First-principles data

Ca₂ZnTe₂S (space group Immm, orthorhombic) by r2SCAN+D4 => direction-averaged optical dielectric constant 6.890, long-wavelength index of refraction (isotropic average) 2.625
AgInGeO4 (space group I-4) by AM05 (remark: doubtful) => direction-averaged optical dielectric constant 4.051, long-wavelength index of refraction (isotropic average) 2.013
Rb₂Au₂HfS₄ (space group C222, orthorhombic) by DFT (PBEsol) (remark: doubtful) => direction-averaged optical dielectric constant 5.846, long-wavelength index of refraction (isotropic average) 2.418
Na₂ZrF₆ (space group P3̄1m, trigonal) by DFT (PBEsol) => direction-averaged optical dielectric constant 2.104, long-wavelength index of refraction (isotropic average) 1.451, extraordinary minus ordinary refractive index 0.007
ordered RbGaBr₂.₅Cl₀.₅ (space group P1, triclinic) by r2SCAN+D3(BJ)-ATM => direction-averaged optical dielectric constant 2.809, long-wavelength index of refraction (isotropic average) 1.676
HfZr₂N₄ (space group Cm, monoclinic) by r2SCAN meta-GGA (remark: doubtful) => direction-averaged optical dielectric constant 9.013, long-wavelength index of refraction (isotropic average) 3.002
Mg₂SnO₄ (space group C2/m, monoclinic) by N12 => direction-averaged optical dielectric constant 3.183, long-wavelength index of refraction (isotropic average) 1.784
ordered K₀.₅Na₀.₅InI₁.₅Br₀.₅ (space group Pm, monoclinic) by DFT (PBEsol) => direction-averaged optical dielectric constant 4.540, long-wavelength index of refraction (isotropic average) 2.131
In4AlP5 (space group Imm2) by DFT (PBEsol) (remark: doubtful) => direction-averaged optical dielectric constant 10.52, long-wavelength index of refraction (isotropic average) 3.244
CaMg₃C₈ (space group Immm, orthorhombic) by r2SCAN meta-GGA => direction-averaged optical dielectric constant 3.778, long-wavelength index of refraction (isotropic average) 1.944
ordered CaMgSe₀.₂₅S₀.₂₅Te₁.₅ (space group Pm, monoclinic) by DFT (PBEsol) => direction-averaged optical dielectric constant 5.380, long-wavelength index of refraction (isotropic average) 2.320
CaHgBr₂ (space group R3̄m, rhombohedral), constrained to the CaHgI₂ lattice by r2SCAN meta-GGA => direction-averaged optical dielectric constant 2.794, long-wavelength index of refraction (isotropic average) 1.672, extraordinary minus ordinary refractive index -0.083
Ba₃GeS₄O (space group R3m, rhombohedral) by r2SCAN meta-GGA => direction-averaged optical dielectric constant 4.339, long-wavelength index of refraction (isotropic average) 2.083, extraordinary minus ordinary refractive index -0.161
ordered Ga₀.₂₅Al₀.₁₂₅In₀.₆₂₅N (space group P1, triclinic) by r2SCAN meta-GGA (remark: doubtful) => direction-averaged optical dielectric constant 6.654, long-wavelength index of refraction (isotropic average) 2.579
orthorhombic CdP₂, -1.5% strain along [010], no Poisson relaxation by HLE16 => direction-averaged optical dielectric constant 7.160, long-wavelength index of refraction (isotropic average) 2.676 [measured: unstrained CdP2 (P43212): refractive index 3.281 (single crystal, at 632.8 nm, along c, 293 K); unstrained CdP2 (tetragonal): electronic permittivity 7.7 (single crystal, along c, 300 K, infrared reflectivity oscillator fit)]
FrTlInCl3 (space group Cmmm) by r2SCAN meta-GGA => direction-averaged optical dielectric constant 3.446, long-wavelength index of refraction (isotropic average) 1.856
Al₄GeO₈ (space group C2/m, monoclinic) by DFT (PBEsol) => direction-averaged optical dielectric constant 3.261, long-wavelength index of refraction (isotropic average) 1.806
SrMg2Hf2O7 (space group I4/mmm) by AK13 => direction-averaged optical dielectric constant 3.594, long-wavelength index of refraction (isotropic average) 1.896, extraordinary minus ordinary refractive index -0.050
NaLi₅Br₂I₄ (space group Cmmm, orthorhombic) by AM05 => direction-averaged optical dielectric constant 3.743, long-wavelength index of refraction (isotropic average) 1.935
NaAuBaTeSe (space group P2, monoclinic), -2.4% [010] uniaxial strain by r2SCAN+D3(BJ) => direction-averaged optical dielectric constant 5.404, long-wavelength index of refraction (isotropic average) 2.325
Na₃InP₂ (space group Ibam, orthorhombic) by DFT (PBEsol) (remark: doubtful) => direction-averaged optical dielectric constant 8.018, long-wavelength index of refraction (isotropic average) 2.832
Ca4AsP11 (space group P1) by DFT (PBEsol) (remark: doubtful) => direction-averaged optical dielectric constant 12.36, long-wavelength index of refraction (isotropic average) 3.516
LiBO₂ (space group I4̄2d, tetragonal) by r2SCAN meta-GGA => direction-averaged optical dielectric constant 2.812, long-wavelength index of refraction (isotropic average) 1.677, extraordinary minus ordinary refractive index 0.020
RbTlPdF₃Br (space group Pm, monoclinic), +2% biaxial (001) strain at constant perpendicular cell length by DFT (PBEsol) => direction-averaged optical dielectric constant 3.293, long-wavelength index of refraction (isotropic average) 1.815
TlHIBr (space group Ima2) by r2SCAN meta-GGA => direction-averaged optical dielectric constant 4.514, long-wavelength index of refraction (isotropic average) 2.125
TiSnS₄ (space group P3m1, trigonal) by HLE16 (remark: doubtful) => direction-averaged optical dielectric constant 10.70, long-wavelength index of refraction (isotropic average) 3.271
BeAuVO4 (space group I-4) by r2SCAN+D3(BJ) (remark: doubtful) => direction-averaged optical dielectric constant 5.333, long-wavelength index of refraction (isotropic average) 2.309
Rb₂Cd₂F₄BrCl (space group I4mm, tetragonal) by DFT (PBEsol) => direction-averaged optical dielectric constant 2.617, long-wavelength index of refraction (isotropic average) 1.618, extraordinary minus ordinary refractive index 0.060
In₂GaAl₃Sb₆ (space group P4̄m2, tetragonal) by AK13 (remark: doubtful) => direction-averaged optical dielectric constant 11.01, long-wavelength index of refraction (isotropic average) 3.317
AgGaGeSe₄ (space group I4̄, tetragonal), constrained to the AgGaSiSe₄ lattice by DFT (PBEsol) (remark: doubtful) => direction-averaged optical dielectric constant 9.887, long-wavelength index of refraction (isotropic average) 3.144
KScSTe (space group R3m) by r2SCAN meta-GGA => direction-averaged optical dielectric constant 6.578, long-wavelength index of refraction (isotropic average) 2.565
ordered GaSe₀.₇₅S₁.₂₅ (space group P1, triclinic) by DFT (PBEsol) (remark: doubtful) => direction-averaged optical dielectric constant 8.620, long-wavelength index of refraction (isotropic average) 2.936